## Ga3AlPSb3 (Cm)
rSCAN results
remark: doubtful: it includes the strain energy of another functional's geometry
ΔE_f: -0.3 eV/atom

## SnSTe (P3m1, trigonal), two-dimensional structure, 3 layers
r²SCAN+D3(BJ) results
mean distance to the closest neighbouring atom: 2.727 Å
vertical distance between the top and bottom atoms: 15.87 Å
average layer-to-layer distance: 6.321 Å

## bcc Mo, (110)-oriented surface, 11.2 Å film
PBE results
mean distance to the closest neighbouring atom: 2.661 Å
slab thickness d between the centres of the outermost atoms: 8.736 Å
shortest nearest-neighbor distance: 2.643 Å

## PtCu, (11-20) film, about 10 Å thick ({110} on the underlying cubic axes), with Co for the outermost Cu
AM05 results
density of states N(E) averaged over approximately E_F ± 0.2 eV: 1.066 states/eV per atom
degree of spin polarisation around E_F: -63.65 %
maximum site-projected spin moment: 2.056 μ_B

## L12 AuCu3 (Pm-3m, cubic), (111)-oriented surface, 6.6 Å film
PBE results
remark: doubtful
density of states N(E) averaged over approximately E_F ± 0.2 eV: 0.503 states/eV per atom

## NiCo (R-3m, rhombohedral)
r²SCAN+rVV10 results
density of states N(E) averaged over approximately E_F ± 0.2 eV: 1.020 states/eV per atom
average band velocity magnitude at E_F: 3.746 10⁵ m/s
degree of spin polarisation around E_F: -73.84 %
maximum site-projected spin moment: 1.870 μ_B
experiment: NiCo (alloy, Fm-3m): ordered moment = 1.8 μB (for Co, neutron diffuse scattering)

## Ga3As2Sb (P3m1, trigonal), Sn-on-Ga substitution (Sn_{Ga}) (site 1 of 6), 16.7% Sn
r2SCAN results
a-axis length: 4.151 Å
cell length c: 21.01 Å
average of the 4 shortest interatomic distances from the doping site: 2.816 Å
relative change in mean atomic volume: 5.411 %

## ordered In0.5Ga0.5S0.5Te0.5 (Pmn2_1, orthorhombic)
HSE06@PBE results
calculated direct band gap: 1.540 eV

## ThCr2Si2-type Rh2BaAs2 (I4/mmm, tetragonal), neutral Ba vacancy (V_{Ba}), 25-atom cell, from the pure elements
PBEsol results
E_form: 2.5 eV

## GeSc2Te4 (I-4m2, tetragonal), (100)-oriented surface, 5.8 Å film
HSE06 results
IP: 5.2 eV

## PbS, two-dimensional structure
PBEsol results
hole effective mass m_h* harmonically averaged over directions: 0.154 mₑ

## 2H-WTe2, two-dimensional structure, 2 layers
r²SCAN+rVV10 results
mean distance to the closest neighbouring atom: 2.722 Å
vertical distance between the top and bottom atoms: 10.71 Å
average layer-to-layer distance: 7.115 Å

## SnSSe (Cm, monoclinic), two-dimensional structure, 1 layer
HSE06@PBE results
calculated VBM–CBM gap: 1.6 eV
experiment: SnSSe (alloy, P-3m1): band gap = 1.59 eV (nanostructure, diffuse reflectance)

## wurtzite MgSe (P6_3mc, hexagonal), (11-20)-oriented surface, 8.4 Å film
PBEsol results
specific surface energy: 0.5 J/m2

## CrTiCl6 (R3, rhombohedral)
LDA results
net magnetic moment μ: 0.5 μ_B/atom

## ordered ZnS0.8Se0.2 (Cm, monoclinic)
PBEsol results
lowest zone-centre optic mode frequency (negative when imaginary): 66.84 cm⁻¹
average ε_∞: 6.328
mean long-wavelength refractive index: 2.515